We ran DFT (PBEsol) on Ba2AlSbO6 [P4/mmm] and found that its cell volume per atom is 12.7 Å³ per atom.
When ScCu2AlO4 [C2/m] is calculated with MACE-MPA-0 (machine-learned potential), the cell volume per atom is 11.7 Å³ per atom.
When NbTaTi$_{2}$B$_{8}$ [#47] (-1.5% (100) biaxial strain) is calculated with DFT (PBEsol), the cell volume per atom is 8.5 Å³ per atom.
We ran DFT (PBE) on Al$_{3}$Ga$_{2}$InN$_{6}$ [#8] (8 GPa) and found that its cell volume per atom is 11.3 Å³ per atom.
When AlCuPt$_{2}$ [#123] is calculated with EAM (force field) (remark: doubtful: it relaxed to a cell whose proportions differ from the given one's by over 8%), the cell volume per atom is 14.0 Å³ per atom.
We ran DFT (PBEsol) on GaInCu$_{2}$O$_{4}$ [#164] and found that its cell volume per atom is 12.2 Å³ per atom.
When Mo2Se3Te [Imm2] (-3% biaxial strain in the (010) plane) is calculated with rev-vdW-DF2, the cell volume per atom is 20.8 Å³ per atom.
We ran DFT (PBEsol) on Pd$_{3}$Ni$_{4}$Pt$_{4}$Si$_{5}$ [#6] and found that its cell volume per atom is 13.5 Å³ per atom.
When ZrHf5N6 [C2/m] is calculated with DFT (PBE), the cell volume per atom is 11.7 Å³ per atom.
We ran DFT (PBE) on FeLuB$_{3}$C [#55] and found that its cell volume per atom is 8.8 Å³ per atom.
When SnMgO2 [P4mm] is calculated with vdW-DF-C09, the cell volume per atom is 16.8 Å³ per atom.
When Ag$_{5}$PS$_{4}$Cl$_{2}$ [#38] is calculated with PET-MAD-S 1.6 (machine-learned potential), the cell volume per atom is 21.6 Å³ per atom. In the lab, Ag5PS4Cl2 (Amm2) shows a volume of 21.53 Å³/atom (diffraction).
We ran PET-MAD-S 1.6 (machine-learned potential) on SnCuAg$_{2}$ [#6] and found that its cell volume per atom is 17.3 Å³ per atom.
We ran PET-OMAD-S (machine-learned potential) on NiAl2In [P2/m] and found that its cell volume per atom is 16.3 Å³ per atom.
We ran revPBE on MnNBr [Cmmm] (at 6 GPa) and found that its cell volume per atom is 15.7 Å³ per atom.
When β-K2SO4-type barium orthosilicate (1.5 GPa) is calculated with DFT (PBEsol), the cell volume per atom is 15.3 Å³ per atom. In the lab, Ba2SiO4 (Pnma) at ambient pressure shows a volume of 15.84 Å³/atom (diffraction).
We ran DFT (PBE) on Cu$_{2}$SSe [#156] and found that its cell volume per atom is 18.7 Å³ per atom.
When CoVTe4 [Cmmm] is calculated with PW91, the cell volume per atom is 24.7 Å³ per atom.
We ran DFT (PBEsol) on Zn$_{2}$CdMgS$_{4}$ [#156] (ordering with P3m1 symmetry, 40% of pairs unlike) and found that its cell volume per atom is 21.4 Å³ per atom.
We ran DFT (PBE) on PtTiSi$_{4}$ [#22] (20 GPa) and found that its cell volume per atom is 12.9 Å³ per atom.
We ran EAM (force field) on iron [#225] and found that its cell volume per atom is 12.2 Å³ per atom. Experimentally, Fe (Im-3m) has a volume of 11.64 Å³/atom (10 K, diffraction).
When AlGa$_{2}$As$_{2}$Sb [#44] (under uniaxial strain of -0.75% in the [100] direction) is calculated with DFT (PBEsol), the cell volume per atom is 24.6 Å³ per atom.
We ran DFT (r2SCAN) on Al$_{3}$Zr$_{4}$C$_{6}$ [#194] (under uniaxial strain of -3% in the [0001] direction) and found that its cell volume per atom is 12.1 Å³ per atom.
We ran DFT (PBE) on Zr2NbN3 [Immm] (+1.2% biaxial strain in the (001) plane) and found that its cell volume per atom is 11.8 Å³ per atom.
We ran PBE+D3(BJ) on platinum diarsenide [#164] (initial symmetry P31m) and found that its cell volume per atom is 18.1 Å³ per atom. Experimentally, PtAs2 (Pa-3) has a volume of 17.70 Å³/atom (diffraction).
When SeO2 [P43212] is calculated with DFT (PBEsol), the cell volume per atom is 14.0 Å³ per atom. Experimentally, SeO2 (P42/mbc) has a volume of 14.65 Å³/atom (173 K, diffraction).
We ran DFT (PBE) on Rb2TiF6 [P-3m1] and found that its cell volume per atom is 17.3 Å³ per atom.
We ran revPBE+D3(BJ) on romarchite (stannous oxide) and found that its cell volume per atom is 17.6 Å³ per atom. As measured, it has a volume of 17.46 Å³/atom (diffraction).
When MnMg$_{14}$LiO$_{16}$ [#123] is calculated with DFT (PBEsol), the cell volume per atom is 9.3 Å³ per atom.
When Ga$_{3}$Co$_{2}$Eu [#63] is calculated with PBE+U, the cell volume per atom is 17.1 Å³ per atom. Measurements on Ga3Co2Eu (Cmcm) find a volume of 16.84 Å³/atom (diffraction).
When Ag2Sb [R-3m] is calculated with PET-OMAD-S (machine-learned potential), the cell volume per atom is 20.0 Å³ per atom.
We ran PET-OMAD-S (machine-learned potential) on spinel titanium(IV) sulfide and found that its cell volume per atom is 18.5 Å³ per atom. When TiS2 (C2/m) is measured, the volume is 39.12 Å³/atom (diffraction).